## double perovskite Ba<sub>2</sub>CoO<sub>6</sub>W
HSE03 results
magnetic moment: 0.30 μB per atom
experiment: saturation moment per atom 0.21 μB (in a saturating field, 1.6 K, pulsed-field magnetization)